DFT results

Cu8FeGa7O16 (P1)
functional: HSEsol
computed band gap: 1.02 eV

TiV<sub>2</sub>N (No. 129), (001) surface plane
functional: r2SCAN meta-GGA
surface energy: 1.89 J/m²

Cu<sub>4</sub>Ag<sub>3</sub> (No. 139), (110) surface plane
functional: r2SCAN meta-GGA
surface energy: 1.27 J/m²

FeGaTeO<sub>6</sub> (No. 163), (0001) surface plane
functional: r2SCAN meta-GGA
remark: may be polar
surface energy: 2.02 J/m²

PbGe<sub>7</sub> (No. 215), (211) surface plane
functional: DFT-LDA
surface energy: 0.87 J/m²

MnNi<sub>5</sub> (No. 65)
functional: r2SCAN meta-GGA
elongation of the equilibrium shape: 1.02
flatness of the equilibrium shape: 1.01
mean surface energy of the equilibrium shape: 2.28 J/m²
formation energy of a 5 nm particle: 0.072 eV per atom
sphericity of the equilibrium shape: 0.94

Sc<sub>3</sub>RuSi<sub>3</sub> (No. 62), (001) surface plane
functional: r²SCAN+rVV10
work function: 3.62 eV

TiReB (Cmcm)
functional: r2SCAN meta-GGA
magnetic moment: 0.00 μB per atom

SbTe<sub>2</sub> (No. 12)
functional: optB86b-vdW
density: 6.24 g/cm³

pyrochlore lutetium stannate
functional: r²SCAN+rVV10
formation energy: -2.87 eV per atom

Ni<sub>2</sub>GeO<sub>4</sub> (nickel germanate) (No. 227)
functional: r2SCAN meta-GGA
largest atomic moment: 1.65 μB
magnetisation: 0.00 T
lead of parallel spins over the best other order: -5 meV per magnetic atom
experiment: ordered moment 2.2 μB (cubic, for Ni, 4.2 K)

BiIn<sub>2</sub>AsS<sub>6</sub> (No. 4)
functional: r²SCAN+rVV10
magnetic moment: 0.00 μB per atom

MgNiSi<sub>2</sub> (No. 11)
functional: r2SCAN meta-GGA
shear modulus: 48 GPa
Young's modulus: 126 GPa

monoclinic hafnium tetrafluoride
functional: G0W0 with the Bethe-Salpeter equation (from r²SCAN)
remark: estimated for the indirect exciton, with the direct one at 8.22 eV
computed optical gap by G0W0 and the Bethe-Salpeter equation: 8.11 eV

Bi4Ta2O11 (P-1), face: (0 0 1)
functional: a search for surface states (r²SCAN)
computed part of the gap that surface states fill: 0.03 eV
computed reach of filled surface states into the gap: 0.03 eV
computed reach of empty surface states into the gap: 0.00 eV

Co<sub>5</sub>Al<sub>4</sub>Si (No. 123), (001) surface plane
functional: r2SCAN meta-GGA
work function: 4.71 eV

rock-salt CrN (Fm-3m)
functional: r²SCAN+U
volume: 9.0 Å³ per atom
experiment: volume 8.92 Å³/atom (diffraction)

ZrNb5C4 (C2/m), interstitial Se
functional: r2SCAN meta-GGA
binding energy of one added Se atom: -1.15 eV
volume that one added Se atom takes up: 16.2 Å³
change of the cell's net moment with one Se atom added: 0.00 μB

Sb<sub>2</sub>TeS<sub>5</sub> (No. 11)
functional: r²SCAN+rVV10
volume: 28.1 Å³ per atom

InAlO3 (P63/mmc), interstitial H
functional: derived from HSE06, and from the study of a defect (r²SCAN, against HSE06's band edges)
formation energy of H⁺ at hydrogen's donor level: 2.33 eV

CsPrHgSe<sub>3</sub> (No. 63)
functional: HSE06+D3
volume: 31.2 Å³ per atom
experiment: volume 31.99 Å³/atom (153 K, diffraction)

YHf<sub>5</sub>N<sub>4</sub> (No. 12)
functional: r²SCANh
volume: 14.5 Å³ per atom

Y4AlN3 (P63/mmc)
functional: r2SCAN meta-GGA
formation energy: -1.51 eV per atom

Ni2Si3 (Pnma)
functional: r2SCAN meta-GGA
volume: 12.9 Å³ per atom